Ti6C5N (space group C2/m) | DFT-LDA | bulk modulus 290 GPa
ordered PbS0.5Se0.5 (space group R-3m), (11-20) slab, 8.6 Å slab | r²SCAN | calculated band gap 1.56 eV; vs experiment: bulk PbS0.5Se0.5 (alloy, Fm-3m): band gap = 0.33 eV (300 K)
ordered In0.4Al0.6Sb (space group Cm), neutral missing In atom (v_{In}) (site 1 of 2), 30-atom supercell | PBE+D3(BJ) (remark: doubtful: the moment doesn't fit the electron count, so bands are partly filled on this k-mesh) | calculated gap between filled and empty levels 0.000 eV
CdS (space group I4/mmm), In substituting for Cd, under +3% of biaxial strain in the (001) plane, 1 in 16 | GGA-PBEsol | lattice constant a 3.937 Å | lattice constant c 5.300 Å | mean distance from the doped site to its 6 nearest neighbours 2.691 Å | change in volume per atom 0.192 %
NiCuFe2 (space group P4/mmm), (110) slab, 5.4 Å slab | PET-OMat-S (machine-learned potential) | surface energy 2.19 J/m²
zincblende silicon carbide | GGA-PBEsol | longitudinal speed of sound in a polycrystal 12.10 km/s | transverse speed of sound in a polycrystal 7.630 km/s | elastic Debye temperature 1147 K; vs experiment: longitudinal speed of sound = 11.2 km/s (cubic), Debye temperature = 1200 K (3C, 300 K); SiC (phase not stated): transverse speed of sound = 7.3 km/s
SnGeSi2O8 (space group P1) | HSE (remark: doubtful: it includes the strain energy of another functional's geometry) | energy of mixing from GeSiO4 and SnSiO4 in the C2 structure -6.557 meV/atom
δ-hafnium nitride | GGA-PBEsol | lattice constant a 4.497 Å | density 14.06 g/cm³ | mean distance to the nearest neighbour 2.248 Å | shortest distance between two atoms 2.248 Å; vs experiment: a = 4.52 Å (experimental value quoted from Structure Reports), density = 13.94 g/cm³ (cubic, theoretical density)
ordered PtGe0.5Si0.5 (space group P21/m), (010) slab, 5.5 Å slab | optB88-vdW | work function 4.95 eV
Sn3ZrSe8 (space group P-3m1), ultrathin sheet, 1L | HSE | electron affinity 5.67 eV
Bi2InSbTe6 (space group Cm), sheet, 1 layer | r²SCAN+D4 | calculated band gap 0.48 eV
sodium tetraselenophosphate (space group P-421c) | PET-OMAD-S (machine-learned potential) | bulk modulus 23 GPa